Simulation summary

According to DFT-PBE, beta-MoGe$_{2}$ in I4/mmm (biaxially strained by -0.5% in the (001) plane) has a strain normal to the (001) plane of 0.244 %. According to SevenNet-0+D3(BJ) (machine-learned potential), TiGeO4 in Pmn21 has an energy of formation of -2.42 eV per atom. At the DFT (r2SCAN) level, ordered TiTa$_{0.5}$Nb$_{0.5}$Co$_{4}$ in R3m shows a volume of 12.2 Å³ per atom. According to PBE+D3, Ba$_{2}$SnPbO$_{6}$ in P4/mmm (at 5 GPa) has a volume of 14.9 Å³ per atom. According to PET-OMat-S (machine-learned potential), Mn$_{2}$NiLiSb$_{2}$ in R3m has a bulk modulus of 69 GPa. At the GW (G0W0 from PBE) level, HfSnO$_{4}$ in Cmmm (biaxially strained by -0.8% in the (100) plane) shows a theoretical band gap of 3.80 eV. According to DFT-PBEsol, ordered Ba$_{0.5}$Sr$_{0.5}$TiO$_{3}$ in P4mm (biaxially strained by -1% in the (110) plane) has a lattice constant a of 3.921 Å, a lattice constant c of 7.865 Å, a density of 5.723 g/cm³, a mean distance to the nearest neighbour of 2.081 Å, a shortest distance from O to its first shell of neighbours of 1.853 Å and a longest distance from O to its first shell of neighbours of 2.000 Å. At the DFT-PBEsol level, an ultrathin sheet of ordered In$_{2}$S$_{1.5}$Te$_{1.5}$ shows a work function of 5.34 eV. According to SevenNet-0+D3(BJ) (machine-learned potential), SnSiN$_{2}$O in Cc has a lowest optical phonon at the zone centre (negative if imaginary) of 106.6 cm⁻¹. At the DFT-PBE level, a sheet of AlI3 shows an electron affinity of 3.80 eV. At the PW91 level, an ultrathin sheet of GaTe (remark: doubtful) shows a hole mass (harmonic mean over directions) of 1.999 m_e. According to PBE+D3(BJ), Ga4TeSeS2 in P3m1 (+2% uniaxial strain along [1-100], other dimensions held) has a mean distance to the nearest neighbour of 2.455 Å, a shortest distance from Se to its first shell of neighbours of 2.490 Å and a longest distance from Se to its first shell of neighbours of 2.501 Å. At the GW (G0W0 from PBE) level, ordered PbHf$_{0.5}$Ti$_{0.5}$O$_{3}$ in R3m shows a theoretical band gap of 3.84 eV. According to mBJ, ScGa3O6 in Cm (+3% biaxial strain in the (001) plane) has a mean electron mass of 0.40 electron masses. At the PET-OMat-S (machine-learned potential) level, Co$_{5}$Pd in Amm2 (remark: without LO-TO splitting) shows a top optical phonon of 280 cm⁻¹. At the PET-OMat-S (machine-learned potential) level, Fe3Cu in Cmmm shows a volume of 11.7 Å³ per atom. At the DFT (r2SCAN) level, Cu$_{2}$ZrP$_{2}$ in P$\bar{3}$m1 (+2.4% axial strain in the [0001] direction) shows a density of states within about 0.2 eV of the Fermi level of 0.133 states/eV per atom. According to r2SCAN+rVV10, MgCdIn4O8 in F-43m (remark: doubtful: it includes the strain energy of another functional's geometry) has an energy of formation of -1.98 eV per atom. At the MACE-MPA-0 (machine-learned potential) level, wurtzite InN in P6$_{3}$mc (biaxially strained by +0.5% in the (0001) plane) shows a lowest optical phonon at the zone centre (negative if imaginary) of 91.76 cm⁻¹. According to DFT (LDA), CrTaS$_{2}$Se$_{2}$ in P3m1 has a density of states within about 0.2 eV of the Fermi level of 0.509 states/eV per atom. According to DFT (LDA), In3GaSe3S in P3m1 has a volume of 26.2 Å³ per atom. According to HSEsol, ZnSn$_{3}$O$_{4}$ in I4mm (+2% [001] uniaxial strain, lateral dimensions fixed) has a theoretical band gap of 1.93 eV. Experimentally, SiO2 (P42/mnm) has an optical gap of 8.75 eV (single crystal, 290 K, optical absorption threshold). At the hybrid DFT (HSE06) level, stishovite (SiO$_{2}$) shows a theoretical band gap of 7.50 eV. According to DFT (LDA), ordered Hf$_{0.5}$Zr$_{0.5}$I$_{2}$Cl$_{2}$ in P2 has a lowest optical phonon at the zone centre (negative if imaginary) of 31.09 cm⁻¹. At the DFT (LDA) level, hexagonal ordered W0.5Mo0.5PBr in P-6m2 (lattice fixed to that of WMoP2Cl2) shows a density of states within about 0.2 eV of the Fermi level of 0.763 states/eV per atom. At the DFT-PBE level, Ag$_{5}$CuSn$_{2}$ in Pmm2 (biaxially strained by -1% in the (100) plane) shows a density of states within about 0.2 eV of the Fermi level of 0.289 states/eV per atom and a mean in-plane stress, positive in tension of -0.971 GPa. At the PET-OMat-S (machine-learned potential) level, BaSn$_{2}$ in P$\bar{3}$m1 shows a bulk modulus of 29 GPa. According to DFT-PBEsol, Sc$_{2}$Hf$_{2}$Al$_{3}$ in P6/mmm has a volume of 19.2 Å³ per atom. At the DFT-PBE level, FeTa2O6 in P42/mnm shows an energy of formation of -2.40 eV per atom. According to DFT (r2SCAN), VWCN in R3m has a lattice constant a of 3.028 Å, a lattice constant c of 14.82 Å, a density of 11.04 g/cm³, a mean distance to the nearest neighbour of 2.065 Å, a shortest distance from W to its first shell of neighbours of 2.140 Å and a longest distance from W to its first shell of neighbours of 2.170 Å. At the DFT (r2SCAN) level, RbPtCrF$_{7}$ in Cmcm shows a largest spin moment on one atom of 2.940 μB. At the LAK level, SnSi$_{3}$CGe$_{3}$ in Pmm2 shows a volume of 20.3 Å³ per atom.